[HSE06] MnSb2O6 in P-31m, Bi substituting for Sb, 8.33% Bi: calculated widest gap near the Fermi level = 2.305 eV, calculated gap between filled and empty levels = 2.305 eV, net spin moment of the cell = 30 μB, largest spin moment on one atom = 4.538 μB [measured: MnSb2O6 (P321): band gap 1.78 eV (nanostructure, photoacoustic spectroscopy)]
[WC] Ba2LaNbO6 in C2/m: calculated widest gap near the Fermi level = 3.034 eV, calculated gap between filled and empty levels = 3.034 eV
[HSE06] Sr3GeO in Imma, neutral O interstitial (O_i), 30-atom host supercell: calculated widest gap near the Fermi level = 0.861 eV, calculated gap between filled and empty levels = 0.861 eV
[HSE06] CsZn4P2As in P4/mmm, B substituting for Zn, 1 in 16: calculated widest gap near the Fermi level = 0.207 eV, calculated gap between filled and empty levels = 0.000 eV
[HSE06] RuGaF6 in R-3, neutral Ga-on-Ru antisite (GaRu), 32-atom host supercell (remark: doubtful): calculated widest gap near the Fermi level = 2.803 eV
[r2SCAN] La2CN3Cl in Cmmm, neutral C interstitial (C_i), 28-atom host supercell: calculated widest gap near the Fermi level = 1.486 eV, calculated gap between filled and empty levels = 1.486 eV
[PBE0] MnNiF6 in R-3, Mg-on-Mn substitution (MgMn), 1 out of 4 (remark: doubtful: the run may have ended in a false, metastable or unconverged electronic or spin state): calculated widest gap near the Fermi level = 1.700 eV, calculated gap between filled and empty levels = 0.000 eV, net spin moment of the cell = 15 μB, largest spin moment on one atom = 2.968 μB
[HSE06] MgHg3S4 in P-43m, Cl-on-S substitution (ClS), 1 out of 32: calculated widest gap near the Fermi level = 1.304 eV, calculated gap between filled and empty levels = 0.000 eV